Calculated properties

compound  symmetry  case  functional  atomic volume [Å³ per atom]  experiment
V4C3Si  P63/mmc  -  PBEsol  9.9  -
HfTiN₂  P6̄m2, #187  under biaxial strain of -3% in the (112̄0) plane  PBEsol  9.9  -
GeSi₇  Amm2, #38  +0.5% axial strain in the [001] direction  PBEsol  20.5  -
Hg3SSeTe  Imm2  -  PET-OMAD-S (machine-learned potential)  29.5  -
Fe2InO4  R-3m  no spin  PBEsol  10.7  -
Al2PAs  P3m1  -  r2SCAN  21.7  -
SiGe₃O₈  C2, #5  -  PBEsol  14.7  -
TiVCN  R3m, #160  -  PET-OMat-S (machine-learned potential)  9.4  -
AuInSSe  Pmm2, #25  -  PBE+D3(BJ)  22.4  -
double perovskite Sr₂ZnWO₆  P2₁/c, #14  under biaxial strain of +2% in the (001) plane  LDA  12.3  unstrained Sr2ZnWO6 (P21/c): volume = 12.52 Å³/atom (diffraction)
Co3NiSi8  I4/mmm  +1% biaxial strain in the (001) plane  PET-OMat-S (machine-learned potential)  13.0  -
W₂Mo₃  C2/m, #12  +2% axial strain in the [001] direction  PBE  16.0  -
Zr₂S₃Te  P3m1, #156  -  optB88-vdW  25.1  -
alpha-PbO  -  under biaxial strain of -0.5% in the (001) plane  LDA  18.7  unstrained PbO (P4/nmm): volume = 19.84 Å³/atom (diffraction)
Fe₆Co₆PtNi  P4mm, #99  -  EAM (force field)  11.5  -
Ge₇C  Amm2, #38  -  r²SCAN+D3(BJ)  19.8  -
SiGe  Imm2, #44  under biaxial strain of -0.5% in the (010) plane  PET-OMAD-S (machine-learned potential)  21.1  -
tetragonal Ruddlesden-Popper Sr₃Hf₂O₇  I4/mmm, #139  at 10 GPa  PBE  14.0  -
Si₂GeSn  P4̄m2, #115  -  GFN1-xTB (tight binding)  24.9  -
hcp Zn  -  -  rev-vdW-DF2  14.6  volume = 15.21 Å³/atom (diffraction)
Ag₃NO₄  P4̄3n, #218  -  PBEsol  12.2  -
La₄Ni₃Sn₈  Pmm2, #25  -  PBE  25.1  -
TiS2  P-3m1  +3% biaxial strain in the (0001) plane  PBE+D3(BJ)  18.8  unstrained TiS2 (P-3m1): volume = 19.14 Å³/atom (diffraction)
Ge₂SiC  P6̄m2, #187  -  LDA  20.3  -